Computed values

orthorhombic Tl4CdTe3 (space group Iba2)
functional: HSE06
calculated lowest direct bandgap: 0.87 eV

monoclinic Pt2IBr3 (space group Cc)
functional: HSE06+D3
calculated lowest direct bandgap: 2.16 eV
volumetric mass density: 8.04 g/cm3
formation energy with respect to competing phases: -7 meV/atom

cubic potassium perchlorate
functional: HSE06
calculated lowest direct bandgap: 7.14 eV
experiment: KClO4 (Pnma): band gap 6.0 eV (approximate value)

rhombohedral ScAlN2 (space group R-3m)
functional: r²SCAN
calculated lowest direct bandgap: 3.02 eV

monoclinic YSbF8 (space group P2/m)
functional: GGA-PBE
calculated lowest direct bandgap: 4.23 eV

tetragonal BaIn2Te4 (space group I422)
functional: HSEsol
calculated lowest direct bandgap: 1.92 eV
volumetric mass density: 5.70 g/cm3
formation energy with respect to competing phases: 14 meV/atom

RbNi2AlO6 (space group P-31m), no spin
functional: r2SCAN+rVV10
calculated lowest direct bandgap: 2.05 eV

cubic cesium hexachlorotitanate (space group Fm-3m)
functional: HSEsol
calculated lowest direct bandgap: 3.66 eV
volumetric mass density: 3.25 g/cm3
formation energy with respect to competing phases: -68 meV/atom
experiment: density 3.28 g/cm³ (298 K)

monoclinic CrV2O7 (space group C2)
functional: r2SCAN+U
calculated lowest direct bandgap: 0.37 eV

KMnSb (space group P4/nmm)
functional: GGA-PBE
calculated lowest direct bandgap: 0.79 eV

rhombohedral YAuO2 (space group R-3m)
functional: HSE06
calculated lowest direct bandgap: 3.60 eV
volumetric mass density: 8.02 g/cm3
formation energy with respect to competing phases: 30 meV/atom

orthorhombic Co4O(PO4)2Cl (space group Pmn2_1)
functional: r2SCAN+U
calculated lowest direct bandgap: 1.10 eV

tetragonal Cu2ZnSiTe4 (space group I-4)
functional: HSEsol
calculated lowest direct bandgap: 1.56 eV
calculated band gap including spin-orbit coupling: 1.14 eV
volumetric mass density: 5.84 g/cm3
formation energy with respect to competing phases: -11 meV/atom
experiment: Cu2ZnSiTe4 (stannite, I-42m): band gap 1.47 eV (300 K, direct), density 5.77 g/cm³ (300 K, X-ray)

rhombohedral Sr4MnO5 (space group R3m)
functional: r2SCAN+U
calculated lowest direct bandgap: 0.50 eV

monoclinic copper(II) nitrate (space group P2_1/c)
functional: r²SCAN
calculated lowest direct bandgap: 1.64 eV

orthorhombic lithium orthovanadate (space group Cmcm)
functional: HSE06
calculated lowest direct bandgap: 5.70 eV
experiment: Li3VO4 (Pmn21): optical gap 3.87 eV (single crystal, UV-visible transmission edge)

CoSe (space group P63mc)
functional: r2SCAN+rVV10
calculated lowest direct bandgap: 0.67 eV

triclinic aluminum vanadate (space group P-1)
functional: HSE06
calculated lowest direct bandgap: 4.75 eV

cubic Cs2LiFe(CN)6 (space group Fm-3m)
functional: r²SCAN
calculated lowest direct bandgap: 0.60 eV

monoclinic Li4AuCl5 (space group C2/m)
functional: r2SCANh
calculated lowest direct bandgap: 3.59 eV
calculated band gap including spin-orbit coupling: 3.36 eV
volumetric mass density: 3.66 g/cm3
formation energy with respect to competing phases: 12 meV/atom

orthorhombic lithium iron nitride (space group Ibam)
functional: HSE06
calculated lowest direct bandgap: 3.40 eV

monoclinic CsPd2AuSe4 (space group C2/m)
functional: HSEsol
calculated lowest direct bandgap: 1.88 eV
volumetric mass density: 6.03 g/cm3

BaSbO2Cl (space group Cmcm)
functional: HSE06
calculated lowest direct bandgap: 4.04 eV

WBO4 (space group I41/amd)
functional: r2SCANh
calculated lowest direct bandgap: 2.17 eV
volumetric mass density: 8.16 g/cm3

SrGe2O5 (space group C2/c)
functional: HSE06
calculated lowest direct bandgap: 4.40 eV
volumetric mass density: 5.39 g/cm3

trigonal K3Nb3V2O14 (space group P-3m1)
functional: r²SCAN
calculated lowest direct bandgap: 2.27 eV

orthorhombic RbNaSe (space group Pnma)
functional: r2SCAN+rVV10
calculated lowest direct bandgap: 2.69 eV

tetragonal Cs3CoCl5 (space group I4/mcm)
functional: GGA-PBE
calculated lowest direct bandgap: 1.15 eV

RaCl2 (space group P4/nmm)
functional: HSE06
calculated lowest direct bandgap: 5.68 eV

monoclinic Be2H2(NH2)Br (space group C2)
functional: HSE06
calculated lowest direct bandgap: 6.25 eV

monoclinic cesium dititanate (space group C2/m)
functional: HSE06
calculated lowest direct bandgap: 5.18 eV

tetragonal barium tungstate
functional: PBE0
calculated lowest direct bandgap: 7.24 eV
volumetric mass density: 6.29 g/cm3
formation energy with respect to competing phases: -112 meV/atom
experiment: density 6.4 g/cm³ (tetragonal)